InGa2Se2S in Cm was studied in HSE06, where its calculated lowest direct bandgap equals 1.74 eV.
Within r2SCAN, NiAs-type barium monoxide is found to have a calculated lowest direct bandgap of 2.97 eV. When BaO (NaCl type, Fm-3m) is measured, the smallest direct gap is 3.98 eV (single crystal, 2 K, direct gap at X point).
CuAc2CsSeS3 in Cmcm, no. 63 was studied in HSE06, where its calculated lowest direct bandgap equals 2.17 eV.
Within r2SCAN+rVV10, LiCu3BeBF12 in P1, no. 1 is found to have a calculated lowest direct bandgap of 1.18 eV.
Within HSE06, MgBr2 in Fd-3m is found to have a calculated lowest direct bandgap of 5.63 eV. As measured, MgBr2 (P-3m1) has a band gap of 8.2 eV.
Within HSE06, AlSeCl in Pnma, no. 62 is found to have a calculated lowest direct bandgap of 4.74 eV.
Within HSE06, PdLi2F4 in C2/m, no. 12 is found to have a calculated lowest direct bandgap of 2.99 eV.
Sn3SeS2 in P2_1/c, no. 14 was studied in HSE06, where its calculated lowest direct bandgap equals 1.37 eV and its calculated band gap with SOC equals 1.31 eV.
Within HSE06, CdCs3H5 in I4/mcm, no. 140 is found to have a calculated lowest direct bandgap of 3.56 eV.
NHF6 in P3m1, no. 156 was studied in HSE06, where its calculated lowest direct bandgap equals 5.17 eV.
cubic Sn2K2O3 was studied in HSE06, where its calculated lowest direct bandgap equals 1.89 eV.
AgI2Cl in Cm, no. 8 was studied in r2SCAN+rVV10, where its calculated lowest direct bandgap equals 0.82 eV.
thorium diselenide (ThSe2) in Fm-3m, no. 225 was studied in r2SCAN, where its calculated lowest direct bandgap equals 2.36 eV.
CsSb3Te2 in P-3m1, no. 164 was studied in HSE06, where its calculated lowest direct bandgap equals 0.57 eV.
RhHg3Se2F5 in C2/m, no. 12 was studied in HSE06, where its calculated lowest direct bandgap equals 2.51 eV.
SnPa2O6 in P-31m, no. 162 was studied in HSE06, where its calculated lowest direct bandgap equals 3.37 eV.
lead pyrotantalate (Pb2Ta2O7) in Cmc2_1, no. 36 was studied in HSE06, where its calculated lowest direct bandgap equals 4.39 eV, its calculated band gap with SOC equals 4.02 eV, its density equals 9.42 g/cm^3 and its E_hull (compound itself excluded from the hull) equals 40 meV atom⁻¹.
Li2NaAs in Imm2, no. 44 was studied in r2SCAN, where its calculated lowest direct bandgap equals 1.92 eV.
Within HSE06, CdHg2Br6 in C222, no. 21 is found to have a calculated lowest direct bandgap of 2.77 eV.
ordered Cd0.5Zn0.5SiAs2 in I-4, no. 82 was studied in HSE06, where its calculated lowest direct bandgap equals 1.67 eV, its density equals 4.86 g/cm^3 and its E_hull (compound itself excluded from the hull) equals 10 meV atom⁻¹.
AlScCO in R-3m, no. 166 was studied in r2SCAN, where its calculated lowest direct bandgap equals 0.52 eV.
MgWO4 in C2/m was studied in HSE06, where its calculated lowest direct bandgap equals 5.90 eV. As measured, MgWO4 (P2/c) has an optical gap of 4.17 eV (at an unstated temperature, by ultraviolet–visible spectroscopy, on a sample made by solid-state reaction).
Cd4RbAs3 in P4/mmm, no. 123 was studied in HSE06, where its calculated lowest direct bandgap equals 0.62 eV.
Within r2SCAN, CuSeCl7 in P1, no. 1 is found to have a calculated lowest direct bandgap of 0.86 eV.